## monoclinic V2Rb2Cs4O7 (P21/c, monoclinic)
PBE+U results
lattice constant a: 7.160 Å
b-axis lattice constant: 9.897 Å
c-axis length: 12.31 Å
conventional-cell β: 123.9 deg

## spinel Ni2ZnO4, ferromagnetic configuration
PBEsol results
lattice constant a: 8.159 Å
theoretical density: 6.036 g/cc
mean distance to the closest neighbouring atom: 1.939 Å

## CdSnS2 (P4mm)
r²SCAN+rVV10 results
lattice constant a: 4.998 Å
c-axis length: 3.915 Å
theoretical density: 5.013 g/cc
mean distance to the closest neighbouring atom: 2.621 Å

## orthorhombic K2Se3 (Cmc21, orthorhombic)
PBEsol results
lattice constant a: 7.474 Å
b-axis lattice constant: 10.49 Å
c-axis length: 7.460 Å
theoretical density: 3.578 g/cc
mean distance to the closest neighbouring atom: 2.764 Å
lab value: a = 7.692, b = 10.408, c = 7.717 Å (diffraction, on the paper's own axes), density 3.31 g/cm³ (directly measured, not X-ray density)